DFT results

Crystal & Symmetry & System & Method & Remark & Result & experimental value \\
\hline
L10 NiFe & P4/mmm & - & GGA-PBEsol & - & volume 10.9 Å³/atom & volume 11.49 Å³/atom (diffraction) \\
Hf2Ti3NbN6 & C2/m & - & GGA-PBEsol & - & volume 10.3 Å³/atom & - \\
rhombohedral NiRuV$_2$Si$_2$ & R3m, no. 160 & - & PET-OMat-S (machine-learned potential) & - & formation energy -0.11 eV/atom & - \\
3R-MoSSe & - & +2% uniaxial strain along [11-20] & vdW-DF2 & - & lowest optical phonon at the zone centre (negative if imaginary) 173.3 cm⁻¹ & - \\
orthorhombic Cd$_4$SSe$_2$Te & Pmm2, no. 25 & -2% uniaxial strain along [010] & PET-OMAD-S (machine-learned potential) & - & volume 28.5 Å³/atom & - \\
tetragonal TiZrBa$_2$O$_6$ & P4mm, no. 99 & - & PET-MAD-S 1.6 (machine-learned potential) & - & lowest optical phonon at the zone centre (negative if imaginary) 92.48 cm⁻¹ & - \\
antiperovskite AlMn$_3$C & - & on the lattice of Mn3GaC & WC & - & net magnetic moment 0.74 μB/atom & unstrained AlMn3C (cubic perovskite, Pm-3m): saturation moment per atom 0.75 μB \\
InScN2 & P3m1 & +2% biaxial strain in the (0001) plane, other dimensions held & PET-MAD-S 1.6 (machine-learned potential) & - & energy relative to the unstrained cell 12.02 meV/atom; mean in-plane stress, positive in tension 6.170 GPa & - \\
trigonal AlB$_2$P$_3$ & P3m1, no. 156 & -0.5% uniaxial strain along [0001] & GGA-PBEsol & doubtful: the gap is so narrow that the bands may be crossed or inverted & calculated smallest direct gap 1.424 eV & - \\
hexagonal cadmium(II) telluride & P6$_3$mc, no. 186 & - & GGA-PBEsol & - & lowest optical phonon at the zone centre (negative if imaginary) 27.52 cm⁻¹ & - \\
monoclinic Ru$_3$PtGeSi$_3$ & Pm, no. 6 & - & MACE-MPA-0 (machine-learned potential) & - & volume 14.4 Å³/atom & - \\
zincblende zinc monosulfide & F-43m, no. 216 & -0.8% uniaxial strain along [110] & GGA-PBEsol & - & calculated smallest direct gap 1.853 eV & unstrained ZnS (zincblende, F-43m): band gap 3.68 eV (300 K) \\
trigonal Sn$_2$CdAu & P-3m1, no. 164 & - & GGA-PBEsol & - & lowest optical phonon at the zone centre (negative if imaginary) 57.63 cm⁻¹ & - \\
orthorhombic Zr$_2$TiPb$_3$O$_9$ & Cmmm, no. 65 & at 3 GPa & GGA-PBEsol & - & calculated smallest direct gap 2.493 eV & - \\
orthorhombic In$_4$P$_2$AsSb & Pmm2, no. 25 & - & GGA-PBE & - & lattice constant a 4.371 Å; lattice constant b 4.371 Å; lattice constant c 12.37 Å; density 5.042 g/cm³; mean distance to the nearest neighbour 2.655 Å & - \\
CoFe & Pm-3m & at 6 GPa & GGA-PBE & doubtful & mean Fermi velocity 3.462 10⁵ m/s & - \\
orthorhombic lithium magnesium nitride & - & -1.5% biaxial strain in the (100) plane & PBE0@PBE & - & calculated smallest direct gap 4.089 eV & unstrained LiMgN (alloy, Fm-3m): band gap 3.3 eV \\
CaPb2Zr3O9 & P4mm & on the lattice of CaPb2Ti3O9 & GGA-PBEsol & - & hole mass (harmonic mean over directions) 0.627 m_e & - \\
orthorhombic NbVO$_4$ & Cmmm, no. 65 & +0.5% biaxial strain in the (001) plane & GGA-PBEsol & - & volume 10.9 Å³/atom & - \\
cubic yttrium(III) phosphide (YP) & Fm-3m, no. 225 & on the lattice of ErP & GGA-PBEsol & - & density of states within about 0.2 eV of the Fermi level 0.118 states/eV per atom & - \\
KSrZrNbO6 & F-43m & - & MACE-MPA-0 (machine-learned potential) & - & volume 14.1 Å³/atom & - \\
tetragonal AgCsO & I4/mmm, no. 139 & on the lattice of RbAgO & GGA-PBE & - & mean electron effective mass 0.38 m_e & - \\
monoclinic Pt$_2$Co$_2$SiPd$_3$ & Pm, no. 6 & - & GGA-PBEsol & - & density 13.18 g/cm³; mean distance to the nearest neighbour 2.555 Å; lattice constant a 4.592 Å; lattice constant b 4.321 Å; lattice constant c 5.431 Å; β of the conventional cell 90.94 ° & - \\
monoclinic MgCd$_6$SeTe$_6$ & Cm, no. 8 & - & GGA-PBE & - & hole mass (harmonic mean over directions) 0.177 m_e & - \\
orthorhombic MoW$_2$O$_9$ & Cmmm, no. 65 & +2% biaxial strain in the (010) plane & GGA-PBEsol & - & mean in-plane stress, positive in tension 8.913 GPa & - \\
Co3NiSi4 & R3 & - & GGA-PBEsol & - & formation energy -0.67 eV/atom & - \\
orthorhombic ordered AlP$_{0.5}$As$_{0.5}$ & Pmn2$_1$, no. 31 & - & HSE & - & calculated smallest direct gap 2.151 eV & - \\
wurtzite indium monoarsenide & P6$_3$mc, no. 186 & - & GGA-PBEsol & - & volume 28.1 Å³/atom & InAs (F-43m): volume 27.79 Å³/atom (diffraction) \\
orthorhombic Al$_3$Cu$_3$MoW & Pmm2, no. 25 & +0.8% uniaxial strain along [100] & GGA-PBE & - & density of states within about 0.2 eV of the Fermi level 0.515 states/eV per atom; energy relative to the unstrained cell 0.235 meV/atom; uniaxial stress, positive in tension 0.714 GPa & - \\
trigonal Mo$_2$Sn$_2$SSe$_7$ & P3m1, no. 156 & -1.6% biaxial strain in the (11-20) plane & rev-vdW-DF2 & - & lattice constant a 3.439 Å; lattice constant c 25.59 Å; density 6.343 g/cm³; mean distance to the nearest neighbour 2.629 Å; shortest distance from Mo to its first shell of neighbours 2.458 Å; longest distance from Mo to its first shell of neighbours 2.594 Å & - \\
tetragonal Ni$_2$FeMn & I-4m2, no. 119 & +1.2% biaxial strain in the (001) plane & CHGNet 0.3.0 (machine-learned potential) & not the ground state & energy relative to the unstrained cell 0.789 meV/atom; mean in-plane stress, positive in tension 0.801 GPa & - \\
Ir11Ni & P-6m2 & at 2 GPa & r²SCAN & - & density of states within about 0.4 eV of the Fermi level 1.190 states/eV per atom & - \\